Computed values

Crystal	Space group	System	Method	Remark	Result	measured
Y3MgO	Pm-3m	(111) surface	r²SCAN+rVV10	-	γ_surf 1.3 J/m^2	-
orthorhombic VFeH	Pmma	-	DFT (r2SCAN)	-	largest site-resolved magnetic moment 2.07 μ_B; volume magnetization μ_0M 0.00 T; magnitude of the spin polarisation of the Fermi-level density of states 0.00 %; energy of the lowest non-ferromagnetic order relative to the ferromagnetic state -49 meV per magnetic atom	-
triclinic Sr3HgGa8(SeO3)16	P1	start: r²SCAN	GW (G0W0 from r²SCAN)	-	calculated electronic band gap 4.9 eV	-
triclinic Hg8Bi (1 -2 1)	P-1	-	DFT (r2SCAN)	-	γ_surf 0.2 J/m^2	-
cubic DyMg3	Fm-3m	-	DFT (r2SCAN)	4f moments left out	net magnetic moment μ 0.0 μ_B/atom	-
cubic Hf32O	Pm-3m	spin-unpolarized	DFT (r2SCAN)	-	formation energy per atom -0.1 eV atom⁻¹	-
monoclinic CuAlTeS	Cc	-	the RPA on the rivals' mixture (on r²SCAN's orbitals)	-	energy above the mixture of competing phases (RPA) 42 meV/atom	-
rhombohedral LuScN2 (10-14)	R-3m	-	DFT (r2SCAN)	-	VBM depth below vacuum 3.4 eV	-
monoclinic RbGaSe3	P21/c	-	r²SCAN+rVV10	-	V/N 30 Å³/atom	-
Ba4CaCrSi8B4O28	Fmm2	(111) surface	DFT (r2SCAN)	perhaps lowered by a distortion	γ_surf 1.0 J/m^2	-
hexagonal Ca2Rh12Si7	P-6	-	DFT (r2SCAN)	-	net magnetic moment μ 0.0 μ_B/atom	-
ThGeO4	I41/amd	-	r²SCAN, for its lowest face	-	specific surface energy 0.86 J/m^2; surface ionization energy 7.29 eV	-
Ca3N2	P-3m1	(0001) surface	DFT (r2SCAN)	-	VBM depth below vacuum 2.3 eV	-
monoclinic Li23CuMn4Cl32	C2/m	-	r²SCAN+U	-	bulk modulus 31 GPa	-
orthorhombic InVO4	-	-	G0W0 from r²SCAN, before the exciton	-	calculated fundamental gap from G0W0 without electron–hole interaction 5.37 eV	-
UReB3	P63/mmc	-	DFT (r2SCAN)	the magnetic order is undecided	net magnetic moment μ 0.0 μ_B/atom	-
triclinic Ba6Mg11F34	P-1	-	DFT (r2SCAN)	-	ρ 4.30 g/cm³; energy above the convex hull of competing phases 2 meV/atom; cohesive energy of the solid 5.16 eV atom⁻¹	-
hexagonal PrNi5Sn (10-10)	P63/mmc	-	DFT (r2SCAN)	-	γ_surf 1.5 J/m^2	-
cubic HgGa2O4	Fd-3m	-	r²SCAN+rVV10	-	formation energy per atom -1.6 eV atom⁻¹	-
trigonal GaGeSe3	P-31m	-	DD-r²SCANH with spin-orbit coupling	-	DD-r²SCANH direct–fundamental gap difference E_g,dir − E_g 0.22 eV	-
K3BiSe3	P213	-	r²SCAN+rVV10	-	modulus of elasticity in shear 10 GPa; Young's modulus 25 GPa	-
rhombohedral SbSiTe3	R-3	-	hybrid DFT (HSE06)	-	calculated E_g^dir 0.92 eV	band gap 0.6 eV (powder, optical absorption edge)
monoclinic Pd5Sn7	C2	-	DFT (r2SCAN)	-	net magnetic moment μ 0.0 μ_B/atom	-
orthorhombic Rh2As (1 0 1)	Pnma	-	DFT-PBEsol	-	electron work function 4.9 eV	-
Ni5GeAs	P4/mmm	-	DFT (r2SCAN)	-	formation energy per atom -0.2 eV atom⁻¹	-
Bi3V16O32	P1	-	r²SCAN+U	-	ρ 5.57 g/cm³; energy above the convex hull of competing phases 13 meV/atom	-
MgCdSe2	P-4m2	P on Se's site	the study of a defect (r²SCAN+rVV10, along one configuration coordinate)	-	defect emission linewidth (FWHM) at T = 300 K 0.34 eV; Huang-Rhys factor of the defect 10.8	-
Sn24Ge7O36(CO4)	P1	-	r²SCANh	-	net magnetic moment μ 0.0 μ_B/atom	-
orthorhombic Y3Ni5Al19	Cmcm	-	DFT (r2SCAN)	-	bulk modulus 108 GPa	-
orthorhombic Hf2Cu2Ga3	Cmcm	-	DFT (r2SCAN)	-	net magnetic moment μ 0.0 μ_B/atom	-
hexagonal BaSn3O4	P-62c	Mn(i)	the study of a defect (r²SCAN, against HSE06's band edges)	-	defect formation energy E_f (E_F at midgap, most favorable chemical potentials) 3.06 eV; interstitial formation energy at mid-gap (elemental reference) 1.94 eV	-
Zr3Cu3O	Fd-3m	interstitial S	DFT (r2SCAN)	with a doubt in its output	binding energy of a single interstitial S atom 1.37 eV	-